{"formula": "tungsten trisulphide", "sg": "Pm3̄m, No. 221", "xc": "PET-MAD-S 1.6 (machine-learned potential)", "bulk elastic modulus [GPa]": 120}
{"formula": "InGa₂AlO₆", "sg": "Cm, No. 8", "xc": "MACE-MPA-0 (machine-learned potential)", "bulk elastic modulus [GPa]": 142}
{"formula": "Ta₂MoCN₂", "sg": "Amm2, No. 38", "xc": "PET-MAD-S 1.6 (machine-learned potential)", "bulk elastic modulus [GPa]": 294}
{"formula": "RuCoPtSi6", "sg": "Imm2", "xc": "PET-OMat-S (machine-learned potential)", "bulk elastic modulus [GPa]": 149}
{"formula": "ordered In₀.₅Al₀.₅Sb", "sg": "P4̄m2, No. 115", "xc": "GGA-PBE", "bulk elastic modulus [GPa]": 43}
{"formula": "CsSr₂AsCl₂", "sg": "P6̄m2, No. 187", "xc": "MACE-MPA-0 (machine-learned potential)", "bulk elastic modulus [GPa]": 19}
{"formula": "In₃GaAs₂Bi₂", "sg": "R3m, No. 160", "xc": "LDA", "bulk elastic modulus [GPa]": 49}
{"formula": "La₂Pd₄Ga₃Al₃", "sg": "P6/mmm, No. 191", "xc": "GGA-PBEsol", "bulk elastic modulus [GPa]": 115}
{"formula": "Cd₂HgF₆", "sg": "Immm, No. 71", "xc": "SevenNet-l3i5 (machine-learned potential)", "bulk elastic modulus [GPa]": 92}
{"formula": "ScPO4", "sg": "I-4", "xc": "GGA-PBEsol", "remark": "doubtful", "bulk elastic modulus [GPa]": 34}
{"formula": "TaCu", "sg": "P4/mmm, No. 123", "xc": "GGA-PBEsol", "bulk elastic modulus [GPa]": 196}
{"formula": "Ti₂N₂O", "sg": "Cmc2₁, No. 36", "xc": "MACE-MPA-0 (machine-learned potential)", "bulk elastic modulus [GPa]": 70}
{"formula": "Hf₄Ti₃C₃N₄", "sg": "I4mm, No. 107", "xc": "PET-OMat-S (machine-learned potential)", "bulk elastic modulus [GPa]": 247}
{"formula": "Cu₂HgHfS₄", "sg": "I4̄2m, No. 121", "xc": "GGA-PBE", "bulk elastic modulus [GPa]": 66}
{"formula": "KBH₈O₇", "sg": "P1̄, No. 2", "xc": "MACE-MPA-0+D3(BJ) (machine-learned potential)", "bulk elastic modulus [GPa]": 21}
{"formula": "LiCrTe₂", "sg": "P3̄m1, No. 164", "xc": "PET-OMat-S (machine-learned potential)", "bulk elastic modulus [GPa]": 43}
{"formula": "Pd₂HgAg", "sg": "C2/m, No. 12", "xc": "GGA-PBE", "bulk elastic modulus [GPa]": 118}
{"formula": "FeCo9", "sg": "P-6m2", "xc": "MEAM (force field)", "bulk elastic modulus [GPa]": 198}
{"formula": "NaLiLu2O4", "sg": "I-4m2", "xc": "GGA-PBEsol", "bulk elastic modulus [GPa]": 120}
{"formula": "B4 magnesium sulphide", "xc": "PET-OMat-S (machine-learned potential)", "bulk elastic modulus [GPa]": 55, "lab value": "MgS (Fm-3m): bulk modulus 78.9 GPa (powder, high-pressure equation of state)"}
{"formula": "In₄GaP₂Sb₃", "sg": "R3m, No. 160", "xc": "PBE+D3(BJ)", "bulk elastic modulus [GPa]": 51}
{"formula": "AuCuI₂", "sg": "R3m, No. 160", "xc": "PET-OMat-S (machine-learned potential)", "bulk elastic modulus [GPa]": 35}
{"formula": "LiTaO3", "sg": "R-3c", "xc": "SevenNet-0 (machine-learned potential)", "bulk elastic modulus [GPa]": 138, "lab value": "LiTaO3 (R3c): bulk modulus 125.9 GPa (single crystal, 298 K, constant E, Reuss value from measured single-crystal elastic constants)"}
{"formula": "GaBAs2", "sg": "P-4m2", "case": "on the lattice of GaBP2", "xc": "r²SCAN", "bulk elastic modulus [GPa]": 171}
{"formula": "TiWTe₈", "sg": "P422, No. 89", "xc": "PET-MAD-S 1.6 (machine-learned potential)", "bulk elastic modulus [GPa]": 28}
{"formula": "Hg₄S₂SeTe", "sg": "P3m1, No. 156", "xc": "Stillinger-Weber (force field)", "bulk elastic modulus [GPa]": 55}
{"formula": "zirconium monocarbide", "sg": "F4̄3m, No. 216", "case": "fixed SnC cell", "xc": "LDA", "bulk elastic modulus [GPa]": 165, "lab value": "unstrained ZrC (NaCl type, Fm-3m): bulk modulus 227.9 GPa"}
{"formula": "W₃Nb₃PtAg", "sg": "Pmmm, No. 47", "xc": "PET-MAD-S 1.6 (machine-learned potential)", "bulk elastic modulus [GPa]": 211}
{"formula": "TiTaAl4", "sg": "Imma", "xc": "SevenNet-0 (machine-learned potential)", "bulk elastic modulus [GPa]": 113}
{"formula": "CeCuSnH", "sg": "P3̄m1, No. 164", "xc": "SevenNet-l3i5+D3(BJ) (machine-learned potential)", "bulk elastic modulus [GPa]": 85}
{"formula": "ordered GaP₀.₅As₀.₅", "sg": "R3m, No. 160", "xc": "GFN1-xTB (tight binding)", "bulk elastic modulus [GPa]": 63}
{"formula": "ordered Hf₀.₅Zr₀.₅Si", "sg": "P4/mmm, No. 123", "xc": "GGA-PBE", "bulk elastic modulus [GPa]": 117}